Calculated properties

| Compound | Symmetry | System | expt. | Method | Remark | Result |
|---|---|---|---|---|---|---|
| FeCoSi2 | P4/mmm | - | - | BLYP | - | magnetic moment 0.3 μB per atom |
| RbLiCl2 | P4/nmm, No. 129 | +2.4% [001] uniaxial strain, lateral dimensions fixed | - | LDA (VWN) | - | theoretical band gap 4.4 eV |
| Rh4Ni | I4/m | at 10 GPa | - | LDA (VWN) | - | density of states within about 0.2 eV of the Fermi level 1.436 states/eV per atom |
| Al5InAs6 | P-31m, No. 162 | under uniaxial strain of -2% in the [1-100] direction | - | DFT (r2SCAN) | - | lattice constant a 6.504 Å; lattice constant c 6.090 Å; density 5.130 g/cm³; mean distance to the nearest neighbour 2.623 Å; shortest distance from Al to its first shell of neighbours 2.593 Å; longest distance from Al to its first shell of neighbours 2.718 Å |
| NiCN2 | P-6m2 | at 16 GPa | NiCN2 (P63/mmc) at ambient pressure: volume 9.98 Å³/atom (293 K, diffraction) | BEEF-vdW | - | volume 9 Å³ per atom |
| 1T-manganese diselenide | P-3m1, No. 164 | (0001)-plane biaxial strain: +1.5% | unstrained MnSe2 (cubic, Pa-3): ordered moment 5 μB (for Mn, 4.2 K) | hybrid DFT (HSE06) | - | density of states within about 0.2 eV of the Fermi level 0.244 states/eV per atom; spin polarisation near the Fermi level 86.88 %; largest spin moment on one atom 3.826 μB |
| Cu2GaBSe4 | I-4, No. 82 | - | - | hybrid DFT (HSE06) | - | hole mass (harmonic mean over directions) 0.455 m_e; energy of mixing from CuGaSe2 and CuBSe2 in the I-42d structure 9.802 meV/atom |
| HfSnO4 | P21/c, No. 14 | - | - | DFT (PBEsol) | without LO-TO splitting | highest zone-center phonon 767 cm⁻¹ |
| SrHfV2O8 | C2/m, No. 12 | - | - | hybrid DFT (HSE06) | - | theoretical band gap 4.6 eV |
| Hf2AlC | R3m, No. 160 | - | - | WC | doubtful: it includes the strain energy of another functional's geometry | formation energy -0.7 eV per atom |
| Zr2S | P63/mmc, No. 194 | under uniaxial strain of -1.5% in the [0001] direction | - | HSEsol | - | lowest optical phonon at the zone centre (negative if imaginary) 90.71 cm⁻¹ |
| Cs2SrRuO6 | Fm-3m | - | - | DFT (PBEsol) | - | lowest optical phonon at the zone centre (negative if imaginary) 80.20 cm⁻¹ |
| Zr2S3Te | P3m1 | -0.5% biaxial strain in the (0001) plane | - | LAK | - | density of states within about 0.2 eV of the Fermi level 0.206 states/eV per atom |
| Mg5HgO6 | P-3m1, No. 164 | - | - | DFT (PBEsol) | without LO-TO splitting | highest zone-center phonon 640 cm⁻¹ |
| Hf2ZnNi3Al2 | P-4m2, No. 115 | - | - | optB86b-vdW | - | volume 14 Å³ per atom |
| CdSiBi2 | I-42d, No. 122 | - | - | DFT (PBEsol) | - | theoretical band gap 0.0 eV |
| Hf2V3Pt | R-3m, No. 166 | - | - | hybrid DFT (HSE06) | - | lowest optical phonon at the zone centre (negative if imaginary) 111.8 cm⁻¹ |
| Cu5Si (pentacopper silicide) | P-62m, No. 189 | - | - | DFT (r2SCAN) | - | resistivity from phonons at 300 K (in the basal plane) 8.299 μΩ cm; resistivity from phonons at 300 K (along c) 5.079 μΩ cm; electron-phonon coupling constant λ 0.330; electrons' mean free path at 300 K 13.14 nm |
| PtRh | R-3m, No. 166 | - | - | DFT (PBEsol) | without LO-TO splitting | highest zone-center phonon 233 cm⁻¹ |
| KRbLaYTe3S | Pm, No. 6 | - | - | r2SCAN+rVV10 | - | hole mass (harmonic mean over directions) 0.500 m_e; energy of mixing from KRbLaYTe4 and KRbLaYS4 in the P2/m structure 14.19 meV/atom |
| In2Al2As3P | Amm2, No. 38 | - | - | DFT (PBEsol) | - | volume 25 Å³ per atom |
| NbRuIrCo | Pmmm, No. 47 | (001)-plane biaxial strain: -0.8% | - | DFT (r2SCAN) | - | lattice constant a 3.733 Å; lattice constant b 3.763 Å; lattice constant c 3.883 Å; density 13.55 g/cm³; mean distance to the nearest neighbour 2.650 Å; shortest distance from Nb to its first shell of neighbours 2.650 Å |
| 1T-palladium ditelluride | - | under uniaxial strain of -0.75% in the [0001] direction | unstrained PdTe2 (P-3m1): band gap 0 eV (a metal, no gap) | hybrid DFT (HSE06) | - | theoretical band gap 0.0 eV |
| TiCo4Ga | F-43m, No. 216 | lattice fixed to that of LuCo4Ga | - | LDA (VWN) | - | density of states within about 0.2 eV of the Fermi level 1.544 states/eV per atom; spin polarisation near the Fermi level -49.11 %; largest spin moment on one atom 1.119 μB |